TaCo2Ga (space group Fm-3m) by PBEsol => volume 12.7 Å³ per atom [lab value: volume = 12.99 Å³/atom (diffraction)]
trigonal barium vanadium fluoride BaV2F6(10-11) (space group No. 162), 14.3 Å slab by HSE06 (remark: not the ground state) => net moment 0.67 μB per atom